PBEsol gives SrZrZn4Sb4 (P2/m) a V/N of 24 Å³/atom.
PBEsol gives rhombohedral ordered Mg₀.₂₅Zn₀.₇₅O (R3m, #160) (+3% uniaxial strain along [1-100]) a V/N of 12 Å³/atom.
PBEsol+D3 gives a two-dimensional (2D) nanosheet of GaS a computed band gap of 2.6 eV.
LDA predicts that Sn2S3Se (P3m1) (remark: doubtful: it includes the strain energy of another functional's geometry) has a formation energy from the elements of -0.5 eV/atom.
r²SCAN gives rhombohedral Co₃PtSi₄ (R3, #146) a D(E) averaged from about 0.2 eV below to about 0.2 eV above EF of 0.424 states/eV per atom.
rev-vdW-DF2 predicts that ZrWS4 (P2/m) (at 0.5 GPa) has a d_max from Zr to its first coordination shell of 2.545 Å and a volumetric change of -1.183 %.
WC predicts that trigonal HfZrVN₃ (P3m1, #156) (remark: doubtful) has a D(E) averaged from about 0.4 eV below to about 0.4 eV above EF of 0.542 states/eV per atom.
PBE gives orthorhombic TiW (Cmmm, #65) (-3% biaxial strain in the (001) plane, other dimensions held) a D(E) averaged from about 0.2 eV below to about 0.2 eV above EF of 1.373 states/eV per atom, an average vF of 4.158 10⁵ m/s, a strain energy per atom of 44.37 meV/atom and a mean in-plane stress σ∥ (positive = tensile) of -15.84 GPa.
PBE predicts that HfGeSi2O8 (P2) has an electron band mass of 0.51 m0.
MACE-MPA-0 (machine-learned potential) predicts that monoclinic Zn₄AlVO₈ (P2/m, #10) (+2.4% uniaxial strain along [001], other dimensions held) has a strain energy per atom of 4.167 meV/atom and a σ_uniaxial (tensile > 0) of 5.204 GPa.
PBEsol gives Pt2AuAg (P2/m) (-1.5% biaxial strain in the (001) plane) a d_max from Au to its first coordination shell of 2.857 Å and a lattice strain Δd/d0 of the (001) planes of 1.502 %.
LDA gives rhombohedral LiTiO₂ (R3̄m, #166) a D(E) averaged from about 0.2 eV below to about 0.2 eV above EF of 0.491 states/eV per atom and an average vF of 3.109 10⁵ m/s.
PBEsol gives a two-dimensional (2D) nanosheet of Sn₂Ge₂P₂IBr (-0.75% biaxial strain in its plane) a strain energy per atom of 0.758 meV/atom and a mean normal membrane stress (tension positive) of -0.621 N/m.
PET-MAD-S 1.6+D3(BJ) (machine-learned potential) gives rhombohedral Sb₂Se₂Te (R3̄m, #166) (+2% biaxial strain in the (0001) plane) a frequency of the lowest Γ-point optical mode (negative values denote imaginary frequencies) of 57.94 1/cm.
SCAN gives trigonal RuCoNiAl₆ (P3̄m1, #164) (P-3m1 order with 33% unlike pairs) (remark: doubtful: it includes the strain energy of another functional's geometry) an energy per atom referenced to the P3m1 atomic arrangement of -0.368 meV/atom.
PBE gives CsNiCl3-type CsCdBr₃ (+1% uniaxial strain along [11-20]) (remark: without LO-TO splitting) a top zone-centre optical mode of 167 1/cm.
revTPSS predicts that face-centered cubic Ir has a D(E) averaged from about 0.2 eV below to about 0.2 eV above EF of 0.922 states/eV per atom, an average vF of 7.770 10⁵ m/s, an unscreened plasma energy averaged over polarisation directions of 10.70 eV and a ⟨ρλ⟩ (orientational average) of 3.686 10⁻¹⁶ Ω m². Experiment gives Ir (Fm-3m) a product of resistivity and mean free path of 3.8 10⁻¹⁶ Ω m² (film, 295 K, by Fuchs' model, Fuchs-Sondheimer fit of resistivity against thickness).
SevenNet-0 (machine-learned potential) gives RuNi6Al (P4/mmm) (+1.6% uniaxial strain along [110]) a strain energy per atom of 1.150 meV/atom and a σ_uniaxial (tensile > 0) of 2.074 GPa.
HSE06@PBE gives orthorhombic LiSe₂O₂Cl (Imm2, #44) a computed band gap of 1.7 eV.
PBE predicts that La2WMoN6 (Pmm2) has a formation energy from the elements of -1.0 eV/atom.
PBEsol predicts that calcite CaCO₃ has an electron band mass of 1.79 m0.
SCAN gives NaAuBr2 (R-3m) (remark: doubtful) a hole effective mass (harmonic mean over directions) of 1.061 m0.
r²SCAN gives tetragonal NbSiBi (P4/nmm, #129) a frequency of the lowest Γ-point optical mode (negative values denote imaginary frequencies) of 81.68 1/cm.
PBE0@PBE predicts that rhombohedral Mg₂SnGeO₆ (R3, #146) has a computed band gap of 4.7 eV.
PBEsol predicts that rhombohedral ScYAl₂O₆ (R3, #146) (remark: doubtful) has an electron band mass of 3.02 m0.
MACE-MPA-0 (machine-learned potential) predicts that orthorhombic GeZnO₂ (Pmn2₁, #31) has a bulk modulus B of 21 GPa.
LDA predicts that trigonal TaCrN₂ (P3̄m1, #164) (on the lattice of TaMoN2) has a D(E) averaged from about 0.2 eV below to about 0.2 eV above EF of 0.635 states/eV per atom, an average vF of 3.642 10⁵ m/s and a maximum local spin moment of 0.000 Bohr magnetons.
PBE gives anatase TiO2 (I41/amd) a V/N of 12 Å³/atom. Experiment gives TiO2 (I41/amd) a volume of 11.36 Å³/atom (diffraction).
MACE-MPA-0 (machine-learned potential) gives orthorhombic RhPtO₄ (Cmmm, #65) (+1.5% uniaxial strain along [010]) a strain energy per atom of 2.214 meV/atom and a σ_uniaxial (tensile > 0) of 4.139 GPa.
PET-OMat-S (machine-learned potential) gives hexagonal EuAg₅ (P6/mmm, #191) (-0.5% biaxial strain in the (0001) plane) a strain energy per atom of 0.321 meV/atom and a mean in-plane stress σ∥ (positive = tensile) of -0.470 GPa.
r²SCAN predicts that tetragonal AgCd₂CCl (P4/mmm, #123) (remark: doubtful) has an electron band mass of 0.20 m0.
PBEsol predicts that monoclinic Li₂H₂SeO₅ (P2₁, #4) (-2.4% uniaxial strain along [001], other dimensions held) has a mean NN distance of 1.512 Å, a minimum first-shell distance around H of 0.992 Å and a d_max from H to its first coordination shell of 0.995 Å.